Calculated properties

PBEsol run on NbLuSi in No. 129 finished: near-Fermi-level density of states (DOS, window half-width ≈ 0.4 eV) = 0.762 states/eV per atom, elastic constant C11 = 129.4 GPa, elastic constant C12 = 150.0 GPa, elastic constant C13 = 72.53 GPa, elastic constant C33 = 230.0 GPa, elastic constant C44 = 69.77 GPa
HSE06 run on In3Cu8Mg in No. 8, Cd replacing In (CdIn) (next to 12 Cu, 1 In and 3 Mg), 1 in 9 finished: near-Fermi-level density of states (DOS, window half-width ≈ 0.4 eV) = 0.307 states/eV per atom
HSE06 run on In4CuMg in No. 140, Cd replacing Mg (CdMg), 1 in 4 finished: near-Fermi-level density of states (DOS, window half-width ≈ 0.4 eV) = 0.267 states/eV per atom
r²SCAN run on Al2Mo3Ti3 in No. 155 finished: near-Fermi-level density of states (DOS, window half-width ≈ 0.4 eV) = 1.013 states/eV per atom
HSEsol run on Cu3AsSe4 in No. 121, Cd replacing Cu (CdCu) (site 1 of 2), 16.7% Cd (remark: doubtful: the average over energy may be far from the value at the Fermi level itself, and can even change the other way) finished: near-Fermi-level density of states (DOS, window half-width ≈ 0.4 eV) = 0.193 states/eV per atom
PBEsol run on GaCu2Zr in No. 194, Nb replacing Zr (NbZr), 1 in 8 finished: near-Fermi-level density of states (DOS, window half-width ≈ 0.4 eV) = 0.411 states/eV per atom
HSE06 run on AlPtMo5Ti in No. 25, neutral Al-on-Ti antisite defect (AlTi), 32-atom cell finished: near-Fermi-level density of states (DOS, window half-width ≈ 0.4 eV) = 0.656 states/eV per atom
AM05 run on trilayer nickelate La-438 finished: near-Fermi-level density of states (DOS, window half-width ≈ 0.4 eV) = 0.406 states/eV per atom
HISS run on NiAs-type CuSn, Pd replacing Sn (PdSn), 6.25% Pd finished: near-Fermi-level density of states (DOS, window half-width ≈ 0.4 eV) = 0.282 states/eV per atom
HSE06 run on FeBa3C4 in No. 2 finished: near-Fermi-level density of states (DOS, window half-width ≈ 0.4 eV) = 0.281 states/eV per atom, spin polarisation of the electronic states near the Fermi level = -10.67 %, largest on-site spin moment = 2.236 μ_B
vdW-DF3-opt1 run on Au8Pt4Ca in No. 12 finished: near-Fermi-level density of states (DOS, window half-width ≈ 0.4 eV) = 0.468 states/eV per atom
HISS run on Ni3CoGeSi3 in No. 146 finished: near-Fermi-level density of states (DOS, window half-width ≈ 0.4 eV) = 0.189 states/eV per atom
LDA run on Hf3Ta2C5 in C2/m finished: near-Fermi-level density of states (DOS, window half-width ≈ 0.4 eV) = 0.264 states/eV per atom
r2SCAN+SOC run on L1₂-ordered AgPt3, As replacing Ag (AsAg), 1 in 8 finished: near-Fermi-level density of states (DOS, window half-width ≈ 0.4 eV) = 0.830 states/eV per atom
LDA run on Bi2CuY6 in No. 157, Sn replacing Bi (SnBi), 1 in 6 (remark: doubtful: a missing or small moment may come from starting with too little spin, or none) finished: near-Fermi-level density of states (DOS, window half-width ≈ 0.4 eV) = 1.391 states/eV per atom, total magnetic moment per cell = 0.001 μ_B, largest on-site spin moment = 0.000 μ_B
AM05 run on CoCrP in No. 62 finished: near-Fermi-level density of states (DOS, window half-width ≈ 0.4 eV) = 1.054 states/eV per atom, spin polarisation of the electronic states near the Fermi level = 20.73 %, largest on-site spin moment = 1.165 μ_B
WC run on Ag10LaSr in No. 47 finished: near-Fermi-level density of states (DOS, window half-width ≈ 0.4 eV) = 0.494 states/eV per atom
optPBE-vdW run on CoNi in P-6m2 finished: near-Fermi-level density of states (DOS, window half-width ≈ 0.4 eV) = 1.141 states/eV per atom, spin polarisation of the electronic states near the Fermi level = -69.52 %, largest on-site spin moment = 1.639 μ_B [experiment: CoNi (alloy, Fm-3m): ordered moment 1.8 μB (for Co, neutron diffuse scattering)]
HSE06 run on AlGa3Ca in No. 107 finished: near-Fermi-level density of states (DOS, window half-width ≈ 0.4 eV) = 0.184 states/eV per atom
PBEsol run on NbTa5As3P3 in No. 156, B replacing P (BP) (site 1 of 3), 1 in 9 finished: near-Fermi-level density of states (DOS, window half-width ≈ 0.4 eV) = 0.386 states/eV per atom
PBEsol run on FeW2B2 in No. 127 finished: near-Fermi-level density of states (DOS, window half-width ≈ 0.4 eV) = 0.520 states/eV per atom, spin polarisation of the electronic states near the Fermi level = -32.72 %, largest on-site spin moment = 1.506 μ_B
HSEsol run on Ca3Cu in P4/mmm, Zr substituting for Ca (12-fold site), 1 in 24 finished: near-Fermi-level density of states (DOS, window half-width ≈ 0.4 eV) = 0.814 states/eV per atom
HSE06 run on IrB3 in No. 187, neutral B vacancy (VB) (6-fold site), 72-atom cell finished: near-Fermi-level density of states (DOS, window half-width ≈ 0.4 eV) = 0.292 states/eV per atom
HSE06 run on Rh25Zr2 in No. 166, far pair finished: near-Fermi-level density of states (DOS, window half-width ≈ 0.4 eV) = 0.904 states/eV per atom
TASK run on Ca2Pd3Sb4 in I4/mmm, neutral Sb-on-Pd antisite (site 3 of 3), 36-atom cell finished: near-Fermi-level density of states (DOS, window half-width ≈ 0.4 eV) = 0.341 states/eV per atom
r2SCAN+SOC run on In2Mg2Ca2Ba in No. 166, Sn replacing In (SnIn), 1 in 8 finished: near-Fermi-level density of states (DOS, window half-width ≈ 0.4 eV) = 0.449 states/eV per atom
r²SCAN run on Mo2Nb2C3 in No. 12, Hf replacing Nb (HfNb), 1 in 8 finished: near-Fermi-level density of states (DOS, window half-width ≈ 0.4 eV) = 0.387 states/eV per atom
HISS run on MgY2ScC in P4/mmm finished: near-Fermi-level density of states (DOS, window half-width ≈ 0.4 eV) = 0.577 states/eV per atom
OFR2 run on 6R-tantalum disulphide, Au replacing Ta (AuTa) (site 1 of 2), 1 in 8 finished: near-Fermi-level density of states (DOS, window half-width ≈ 0.4 eV) = 0.513 states/eV per atom
r²SCAN run on InPd4PtGe in No. 123 finished: near-Fermi-level density of states (DOS, window half-width ≈ 0.4 eV) = 0.433 states/eV per atom
PBEsol run on NiRuW2 in No. 123, Cu replacing Ru (CuRu), 1 in 8 finished: near-Fermi-level density of states (DOS, window half-width ≈ 0.4 eV) = 0.622 states/eV per atom
HSE06 run on CuAu3 in No. 59, Hg replacing Au (HgAu) (site 2 of 2), 1 in 24 finished: near-Fermi-level density of states (DOS, window half-width ≈ 0.4 eV) = 0.243 states/eV per atom